- Zn2Te3O8 in C2/c, on the r2SCAN+D4 structure: DFT (r2SCAN) high-frequency dielectric constant 4.12
- orthorhombic HoFeO₃, r2SCAN+D3 geometry: hybrid DFT (HSE06) (remark: on the structure from r²SCAN+D3) high-frequency dielectric constant 4.97
- cubic BN: DFT (LDA) high-frequency dielectric constant 4.57 [measured: electronic permittivity 4.5 (cubic, 300 K)]
- cubic BaF₂ in Fm3̄m: HSE06+D3 high-frequency dielectric constant 2.22 [measured: electronic permittivity 2.12 (295 K, infrared reflectivity)]
- monoclinic ZrSe₃ in P2₁/m, using the r2SCAN-rVV10 relaxed structure: r2SCAN+rVV10 with independent particles and HSE06's gap high-frequency dielectric constant 9.57
- chalcostibite CuSbS2 in Pnma: PBE+D3 high-frequency dielectric constant 14.9
- chalcopyrite ZnSnP₂ in I4̄2d: DFT (r2SCAN) high-frequency dielectric constant 10.5 [measured: electronic permittivity 8.08 (chalcopyrite, 300 K)]
- aragonite CaCO3 in Pnma, on the r2SCAN structure: DFT-PBEsol (remark: on the structure from r²SCAN) high-frequency dielectric constant 2.93 [measured: CaCO3 (calcite, R-3c): electronic permittivity 2.683 (in the basal plane, extrapolated from visible refractive index, refractive index dispersion)]
- LaPO4 in P21/c: B3LYP high-frequency dielectric constant 3.13
- orthorhombic BaSm₂ZnO₅ in Pnma: DFT-PBEsol high-frequency dielectric constant 4.75
- Ba3Sr2Ti5O15 in C2/m: B3LYP high-frequency dielectric constant 5.41
- cochromite (CoCr₂O₄): revPBE high-frequency dielectric constant 10.7
- brucite Mg(OH)2 in P-3m1: RPBE (remark: it relaxed far from the starting structure) high-frequency dielectric constant 2.23 [measured: electronic permittivity 2.5 (brucite, single crystal, along c, square of measured refractive index)]
- olivine LiMnPO₄: PBE+D3 (remark: D3 may have made this false) high-frequency dielectric constant 3.33
- chalcocyanite (CuSO₄), DFT+U geometry obtained with the r2SCAN functional: hybrid DFT (HSE06) (remark: on the structure from r²SCAN+U) high-frequency dielectric constant 3.01
- hexagonal Cs₂W₃O₉(TeO₃) in P6₃: DFT-PBE high-frequency dielectric constant 4.27
- hexagonal YInO₃ in P6₃cm: DFT (r2SCAN) high-frequency dielectric constant 4.05
- cubic CdF₂: PBE0 high-frequency dielectric constant 2.50 [measured: electronic permittivity 2.4]
- monoclinic Bi₄O₃(BO₃)₂ in P2₁/c: hybrid DFT (HSE06) high-frequency dielectric constant 4.63
- rock-salt AgBr in Fm-3m, on the r2SCAN structure: DFT-PBEsol (remark: on the structure from r²SCAN) high-frequency dielectric constant 6.30 [measured: electronic permittivity 4.6 (table mostly at 300 K)]
- monoclinic BaNd₂Ti₃O₁₀ in P2₁/m: PBE0 (remark: it relaxed far from the starting structure) high-frequency dielectric constant 4.46
- rock-salt YbS in Fm-3m: hybrid DFT (HSE06) high-frequency dielectric constant 6.25
- orthorhombic LaGaO₃ in Pnma: r2SCAN0 high-frequency dielectric constant 4.16
- t-ZrO₂: RPBE high-frequency dielectric constant 5.42 [measured: electronic permittivity 4.9 (tetragonal, average over directions)]
- huebnerite MnWO₄: PBEsol+U (remark: on the crystal relaxed again in that, with a U of 3.9 eV on Mn and 6.2 eV on W) high-frequency dielectric constant 5.24 [measured: electronic permittivity 6.25 (monoclinic wolframite-type, single crystal, along c, 10 K, polarized infrared reflectivity)]
- CdIn2S4 in Fd-3m: DFT (r2SCAN) high-frequency dielectric constant 6.37 [measured: electronic permittivity 6.5]
- tetragonal Li₂B₄O₇ in I4₁cd: DFT (LDA) high-frequency dielectric constant 2.69
- CsCl-type CsI in Pm-3m: DFT-PBEsol high-frequency dielectric constant 3.50 [measured: electronic permittivity 3.03 (CsCl type)]
- phenakite (Be₂SiO₄): PBE0 high-frequency dielectric constant 2.70
- alpha-CuN₃: HSE06+D3 high-frequency dielectric constant 4.05
- bismuthinite (Bi₂S₃) in Pnma, at the r2SCAN+D4 geometry: DFT (r2SCAN) high-frequency dielectric constant 11.6 [measured: electronic permittivity 10.9 (orthorhombic)]
- rock-salt SrSe in Fm3̄m: DFT (r2SCAN) high-frequency dielectric constant 4.69 [measured: electronic permittivity 4.9 (rock-salt)]